Computed values

formula  space group  system  method  remark  result  experiment
ordered PbGeSe₁.₅Te₀.₅  No. 6  -  HSE06@PBE  -  theoretical minimum vertical band gap 0.916 eV  -
LaRu₂P₂  No. 139  -  DFT-r2SCAN  -  N(E) within ~0.2 eV of EF 0.509 states/eV per atom  -
ZnGaAlO₄  No. 160  [112̄0]–[11̄00] shear strain: +3.38%  DFT-PBEsol  -  average nearest-neighbour interatomic distance 1.917 Å; min. Ga–1NN distance 1.804 Å; longest Ga–neighbour distance in the first coordination sphere 2.051 Å  -
cubic perovskite CsHgF₃  -  -  GW (G₀W₀@PBE)  -  theoretical minimum vertical band gap 4.306 eV  -
Cu₂Al₃  No. 164  (0001) biaxial strain, ε = -0.8%  DFT (LDA)  -  volume per atom 14.0 Å^3/atom  -
SiC  R-3m  +0.8% uniaxial strain along [11-20]  SevenNet-l3i5 (machine-learned potential)  -  strain energy Es 0.641 meV per atom; applied uniaxial stress (σ > 0 for tension) 2.282 GPa  -
LaNdCuO4  I4mm  -2.4% uniaxial strain along [110], other dimensions held  DFT-PBE  -  largest on-site spin moment 2.660 μ_B; applied uniaxial stress (σ > 0 for tension) -7.572 GPa  -
SnSi2Ge3  Imm2  +1% uniaxial strain along [001]  GFN1-xTB (tight binding)  -  strain energy Es 0.502 meV per atom; applied uniaxial stress (σ > 0 for tension) 0.671 GPa  -
cubic germanium monosulfide  No. 225  -  DFT-r2SCAN  -  longitudinal wave velocity of the polycrystalline aggregate 5.583 km/s; polycrystalline transverse sound velocity 3.450 km/s; Debye characteristic temperature from elastic data 420.3 K  -
ordered Mg₀.₅Zn₀.₅O  No. 8  Cm-ordered, unlike-pair fraction 44%  MACE-MPA-0 (machine-learned potential)  -  energy difference ΔE with respect to the Cm arrangement having 56% dissimilar-atom pairs 2.776 meV per atom  -
rock-salt TiN  Fm-3m  +1.5% biaxial strain in the (001) plane  DFT-PBEsol  -  wavenumber of the lowest-lying optical phonon at the Brillouin zone centre (negative if imaginary) 488.8 cm^-1  -
Sn₂HfS₆  No. 164  -  DFT (LDA)  -  ΔHf -0.95 eV per atom  -
GeBiSb₃Te₇  No. 156  -  HSE03  -  theoretical minimum vertical band gap 0.616 eV  -
Ga₂AlBN₄  No. 8  under 1.5 GPa  rVV10  -  a 13.94 Å; lattice parameter b 2.962 Å; c 5.252 Å; theoretical density 3.854 g/cc; average nearest-neighbour interatomic distance 1.687 Å; min. N–1NN distance 1.436 Å  -
LaCu  No. 221  -  PET-OMAD-S (machine-learned potential)  -  ΔHf -0.21 eV per atom  -
ordered Hf₀.₂₅Zr₀.₇₅Se₂  No. 115  -  WC  doubtful: it includes the strain energy of another functional's geometry  ΔHf -1.09 eV per atom  -
Na9Ga4  Cmcm  at 1 GPa  DFT (LDA)  doubtful  N(E) within ~0.4 eV of EF 0.393 states/eV per atom  -
ScBiAl₂O₆  No. 146  +3% biaxial strain in (0001), no Poisson relaxation  DFT-PBE  -  average electron effective mass 0.70 m0  -
Ru2Cl3Br3  Pm  -  PBE+D3(BJ)  doubtful  N(E) within ~0.4 eV of EF 0.582 states/eV per atom  -
rhombohedral potassium iodate  No. 160  initial symmetry R3m  PBEsol+D3(BJ)  -  ΔHf -1.06 eV per atom  KIO3 (P1): formation enthalpy -508.4 kJ/mol (298 K)
La₂YAlO₆  No. 148  -  r2SCAN+rVV10  -  theoretical minimum vertical band gap 4.828 eV  -
Ge2Si9C  P3m1  -  PET-MAD-S 1.6 (machine-learned potential)  -  single-crystal elastic constant C44 53.86 GPa  -
bismuth scandate  No. 161  -1.5% biaxial strain in (0001), no Poisson relaxation  DFT-HSE06  -  theoretical energy band gap 4.20 eV  -
aluminum iodide  -  2D slab, under an in-plane biaxial strain of +3%  DFT-HSE06  -  theoretical minimum vertical band gap 3.523 eV  -
Sc4Fe4Ge7  Fmmm  -  DFT-PBE  -  a 5.178 Å; lattice parameter b 18.99 Å; c 19.02 Å  -
Cd₂ZnTe₃  No. 8  Imm2-ordered  PET-MAD-S 1.6+D3(BJ) (machine-learned potential)  -  volume per atom 32.2 Å^3/atom  -
NiPS3  C2/m  +2% biaxial strain in the (001) plane  vdW-DF-cx  -  largest on-site spin moment 1.028 μ_B  unstrained NiPS3 (monoclinic layered honeycomb, C2/m): ordered moment 1.05 μB (for Ni, quoted from earlier experiment)
In₂Ga₃AlSb₆  No. 156  -  SevenNet-l3i5 (machine-learned potential)  -  ΔHf -0.12 eV per atom  -
CoAgCu  No. 156  -  DFT-r2SCAN  not the ground state; doubtful: it includes the strain energy of another functional's geometry  ΔHf 0.29 eV per atom  -
β-sodium disulfide  -  -1% uniaxial deformation along [0001]  PBE+D4  -  volume per atom 21.7 Å^3/atom  unstrained NaS (R-3m): volume 26.23 Å³/atom (diffraction)
Mg₄CdZnO₆  No. 10  under 12 GPa  DFT-PBEsol  -  a 5.169 Å; lattice parameter b 2.976 Å; c 7.354 Å; theoretical density 5.446 g/cc; average nearest-neighbour interatomic distance 2.071 Å; min. Zn–1NN distance 2.140 Å  -
ordered Sn₀.₅Si₀.₅C  No. 186  -2.4% biaxial strain in (0001), no Poisson relaxation  DFT-PBEsol  -  strain energy Es 21.48 meV per atom; mean in-plane stress σ∥ (positive = tensile) -11.50 GPa  -